Simulation summary

Task: estimate the PET-MAD-S 1.6 (machine-learned potential) result for Na3Cl2I (P-3m1) (+0.8% biaxial strain in the (0001) plane).
Answer: lowest optical phonon at the zone centre (negative if imaginary) 65.66 cm⁻¹

Q: What does GGA-PBE give for Co2PdPtCu4 (P4mm)?
A: The net moment is 0.50 μB per atom.

Task: estimate the rev-vdW-DF2 result for delta-NbN (at p = 7.5 GPa).
Answer: mean Fermi velocity 8.780 10⁵ m/s

Task: estimate the GGA-PBEsol result for Ti₃Hf (P6₃/mmc) (lattice parameters set to Ti₃Al values).
Answer: density of states within about 0.2 eV of the Fermi level 0.991 states/eV per atom

Q: What does GGA-PBEsol give for NiCuZn₄ (P6/mmm)?
A: The density of states within about 0.2 eV of the Fermi level is 0.288 states/eV per atom.

Task: estimate the GGA-PBE result for NiFe (Pm3̄m) (at p = 5 GPa).
Answer: volume 11.4 Å³ per atom
In experiments on NiFe (P4/mmm) at ambient pressure, the volume is 11.49 Å³/atom (diffraction).

Task: estimate the GGA-PBE result for Hg3Se2Te (P3m1) (remark: doubtful: it includes the strain energy of another functional's geometry).
Answer: energy of formation -0.20 eV per atom

Q: What does revTPSS give for W₄S₃Se₅ (P3m1) (under biaxial strain of -1% in the (0001) plane)?
A: The hole mass (harmonic mean over directions) is 0.921 m_e.

Q: What does PBE+D3 give for PbSnI₆ (R3)?
A: The energy of formation is -0.76 eV per atom.

Task: estimate the GGA-PBEsol result for spinel MnO₂ (-2.25% biaxial strain parallel to (001), zero out-of-plane strain).
Answer: net moment 1.00 μB per atom

Task: estimate the GGA-PBEsol result for PtSi (P6₃mc).
Answer: density of states within about 0.2 eV of the Fermi level 0.303 states/eV per atom, mean Fermi velocity 9.695 10⁵ m/s and energy relative to the Pnma structure 374.9 meV/atom

Q: What does HSE06@PBE give for Hf₃ZrS₈ (I4̄2m)?
A: The calculated smallest direct gap is 2.180 eV.